Computed values

| Crystal | Symmetry | Case | measured | Method | Remark | Result |
|---|---|---|---|---|---|---|
| 2H-indium arsenide | - | - | InAs (wurtzite, P63mc): band gap 0.48 eV (nanostructure, 10 K, polarized photocurrent spectroscopy) | DFT (r2SCAN) | doubtful: the gap is so narrow that the bands may be crossed or inverted | calculated bandgap energy 0.1 eV |
| ordered Ti$_{0.5}$Zr$_{0.5}$O$_2$ | #166 | external pressure of 6 GPa | - | SevenNet-0 (machine-learned potential) | - | cell volume per atom 10 Å3/atom |
| MgCoO$_2$ | #166 | external pressure of 4 GPa | - | DFT-PBEsol | - | lattice parameter along the a axis 2.919 angstrom; c-axis length 14.61 angstrom; density 5.325 g cm⁻³; average nearest-neighbor distance ⟨d$_{NN}$⟩ 2.068 angstrom; shortest Mg–X distance (X in the first shell) 2.057 angstrom; longest Mg–X distance (X = first-shell neighbor) 2.057 angstrom |
| HfWO$_5$ | #107 | - | - | DFT-PBE | doubtful | directionally averaged hole effective mass (harmonic mean) 1.568 m0 |
| Re$_2$SSe$_2$Te | #156 | - | - | DFT-PBE | - | calculated bandgap energy 0.0 eV |
| rock-salt ScAs | Fm-3m | - | volume 20.39 Å³/atom (diffraction) | PW91 | - | cell volume per atom 21 Å3/atom |
| ordered ZnS$_{0.5}$Se$_{0.5}$ | #115 | (110) in-plane biaxial strain of -0.75% | - | HSE06@PBE | - | calculated direct gap E$_g$,dir 2.519 eV |
| NiPt$_2$ | #225 | - | - | DFT (r2SCAN) | - | cell volume per atom 16 Å3/atom |
| tin monoxide | #186 | - | SnO (P4/nmm): volume 17.46 Å³/atom (diffraction) | DFT (LDA) | - | cell volume per atom 19 Å3/atom |
| NbPtSe$_4$ | #11 | - | - | rev-vdW-DF2 | - | calculated bandgap energy 0.0 eV |
| CdZnS2 | Pmc21 | - | - | HSE06@PBE | - | calculated bandgap energy 2.4 eV |
| ordered Ga$_{0.75}$Al$_{0.25}$Sb | #38 | under uniaxial strain of +1% in the [010] direction | - | PBE0@PBE | - | calculated direct gap E$_g$,dir 1.601 eV |
| gray arsenic | #166 | +2.4% strain along [1-100], no Poisson relaxation | - | PBE+D4 | - | strain-induced change in total energy 6.036 meV per atom; uniaxial stress (+ tensile, − compressive) 3.687 GPa |
| WMoSeTe$_3$ | #156 | external pressure of 2 GPa | - | rev-vdW-DF2 | without LO-TO splitting | highest Γ-point phonon frequency 313 cm-1 |
| FeCdIn$_8$ | #21 | - | - | SevenNet-l3i5 (machine-learned potential) | doubtful: it relaxed to a cell whose proportions differ from the given one's by over 8% | cell volume per atom 25 Å3/atom |
| GeSb$_2$Se$_2$Te$_2$ | #25 | - | - | hybrid DFT (HSE06) | doubtful: the step to a band edge, which was taken from another method's bands, may not hold here | calculated bandgap energy 0.3 eV |